Computed values

[r²SCAN+rVV10 shifted to the HSE06 gap] C12H9ClMnN8 (P-1): refractive index at 589 nm (at 39° from a) = 1.74, refractive index at 589 nm (at 25° from b) = 1.87, refractive index at 589 nm (at 55° from a) = 2.39
[r²SCAN shifted to the HSE06 gap + spin-orbit coupling] Pb5ZnGa6S15 (Ama2): refractive index at 589 nm (along a) = 3.02, refractive index at 589 nm (along b) = 2.90, refractive index at 589 nm (along c) = 2.91
[r²SCAN shifted to the HSE06 gap] AlBa2LiO4 (P21/m, No. 11): refractive index at 589 nm (along b) = 1.82, refractive index at 589 nm (at 47° from c) = 1.84, refractive index at 589 nm (at 26° from a) = 1.86
[r²SCAN shifted to the HSE06 gap] AgCe3GeS7 (P63, No. 173): refractive index at 589 nm (across c) = 2.49, refractive index at 589 nm (along c) = 2.48
[r²SCAN shifted to the HSE06 gap] MgCd(NO2)4·2H2O (C2/c): refractive index at 589 nm (along b) = 1.53, refractive index at 589 nm (at 4° from a) = 1.64, refractive index at 589 nm (nearly perpendicular to the ab plane) = 1.65
[r²SCAN+U+rVV10 shifted to the HSE06 gap] CrI3 (R-3, No. 148): refractive index at 589 nm (across c) = 3.54, refractive index at 589 nm (along c) = 3.23
[r²SCAN shifted to the HSE06 gap] K2BiMoO4(PO4) (Ibca): refractive index at 589 nm (along a) = 1.84, refractive index at 589 nm (along b) = 1.87, refractive index at 589 nm (along c) = 1.85
[r²SCAN+rVV10 shifted to the HSE06 gap] TlCdVO4 (P21/m): refractive index at 589 nm (along b) = 2.09, refractive index at 589 nm (at 7° from a) = 2.17, refractive index at 589 nm (nearly perpendicular to the ab plane) = 2.19
[r²SCAN+rVV10 shifted to the HSE06 gap] Ba5Hf4S13 (I4/mmm): refractive index at 589 nm (across c) = 3.04, refractive index at 589 nm (along c) = 3.01
[r²SCAN shifted to the HSE06 gap] α-PbO2-type GeO2 (Pbcn, No. 60): refractive index at 589 nm (along a) = 1.95, refractive index at 589 nm (along b) = 1.96, refractive index at 589 nm (along c) = 1.98; vs measured: GeO2 (P3121): refractive index 1.735 (at 589 nm, along c, polarizing microscope); GeO2 (α-quartz type, P3121): refractive index 1.695 (in the basal plane)
[r²SCAN shifted to the HSE06 gap] CdZnSi2As4 (I-4): refractive index at 589 nm (across c) = 3.83, refractive index at 589 nm (along c) = 3.90
[r²SCAN shifted to the HSE06 gap + spin-orbit coupling] Al2Pb3F12 (P21/c, No. 14): refractive index at 589 nm (perpendicular to the bc plane) = 1.70, refractive index at 589 nm (along c) = 1.71, refractive index at 589 nm (along b) = 1.72
[r²SCAN+U shifted to the HSE06 gap] Ni2MnTi3P6O24 (R3, No. 146): refractive index at 589 nm (across c) = 1.93, refractive index at 589 nm (along c) = 1.94
[r²SCAN shifted to the HSE06 gap] RbPu(CO3)2 (C2/c): refractive index at 589 nm (at 18° from c) = 1.60, refractive index at 589 nm (along b) = 1.69, refractive index at 589 nm (at 39° from a) = 1.71
[r²SCAN+U shifted to the HSE06 gap] CrZnO3 (C2/c, No. 15): refractive index at 589 nm (at 46° from c) = 2.53, refractive index at 589 nm (along b) = 3.46, refractive index at 589 nm (at 39° from a) = 3.85
[r²SCAN shifted to the HSE06 gap] Dy3LaS6 (P21/m, No. 11): refractive index at 589 nm (along a) = 2.64, refractive index at 589 nm (along b) = 2.66, refractive index at 589 nm (perpendicular to the ab plane) = 2.67
[r²SCAN shifted to the HSE06 gap] Np2PaK3O9 (P-3m1, No. 164): refractive index at 589 nm (across c) = 2.09, refractive index at 589 nm (along c) = 2.08
[r²SCAN+U shifted to the HSE06 gap] UCs2OCl5 (I4mm, No. 107): refractive index at 589 nm (across c) = 1.70, refractive index at 589 nm (along c) = 1.72
[r²SCAN+U+rVV10 shifted to the HSE06 gap] PuMnCsCl6 (P312, No. 149): refractive index at 589 nm (across c) = 1.62, refractive index at 589 nm (along c) = 1.60
[r²SCAN shifted to the HSE06 gap] Fr3Mg2H7 (I4/mmm): refractive index at 589 nm (across c) = 2.00, refractive index at 589 nm (along c) = 1.98
[r²SCAN+U shifted to the HSE06 gap] LiBaCeO3 (Cmcm): refractive index at 589 nm (along a) = 2.02, refractive index at 589 nm (along b) = 1.96, refractive index at 589 nm (along c) = 1.96
[r²SCAN+rVV10 shifted to the HSE06 gap] C26H32B2N2P2 (P-1): refractive index at 589 nm (at 18° from a) = 1.63, refractive index at 589 nm (at 26° from c) = 1.85, refractive index at 589 nm (at 37° from b) = 1.91
[r²SCAN shifted to the HSE06 gap] Li3IrH4 (Cmcm): refractive index at 589 nm (along a) = 0.31, refractive index at 589 nm (along b) = 2.30, refractive index at 589 nm (along c) = 2.34
[r²SCAN shifted to the HSE06 gap] CsK2In3F12 (R-3m): refractive index at 589 nm (across c) = 1.41, refractive index at 589 nm (along c) = 1.43
[r²SCAN shifted to the HSE06 gap] ErNd2K3O6 (C2/m, No. 12): refractive index at 589 nm (perpendicular to the ab plane) = 1.80, refractive index at 589 nm (along a) = 1.89, refractive index at 589 nm (along b) = 1.89
[r²SCAN+rVV10 shifted to the HSE06 gap] PaLiCsSe3 (Cmcm, No. 63): refractive index at 589 nm (along a) = 2.34, refractive index at 589 nm (along b) = 2.15, refractive index at 589 nm (along c) = 2.29
[r²SCAN+U shifted to the HSE06 gap] ZnFeF5·2H2O (Imma, No. 74): refractive index at 589 nm (along a) = 1.53, refractive index at 589 nm (along b) = 1.50, refractive index at 589 nm (along c) = 1.51
[r²SCAN+U shifted to the HSE06 gap] NiInB2O6 (P-1, No. 2): refractive index at 589 nm (at 57° from c) = 2.02, refractive index at 589 nm (at 34° from c) = 2.80, refractive index at 589 nm (at 27° from a) = 3.06
[r²SCAN+U shifted to the HSE06 gap] MnMg2F6 (P-31m, No. 162): refractive index at 589 nm (across c) = 1.43, refractive index at 589 nm (along c) = 1.42
[r²SCAN shifted to the HSE06 gap] IrGaS (Pmn21, No. 31): refractive index at 589 nm (along a) = 4.71, refractive index at 589 nm (along b) = 4.56, refractive index at 589 nm (along c) = 4.21
[r²SCAN shifted to the HSE06 gap + spin-orbit coupling] CuCsPo (C2/m, No. 12): refractive index at 589 nm (at 32° from c) = 2.38, refractive index at 589 nm (along b) = 3.02, refractive index at 589 nm (at 45° from a) = 3.03
[r²SCAN+rVV10 shifted to the HSE06 gap] CsPmMgTe3 (P21/m): refractive index at 589 nm (at 31° from c) = 2.46, refractive index at 589 nm (at 50° from a) = 2.67, refractive index at 589 nm (along b) = 2.71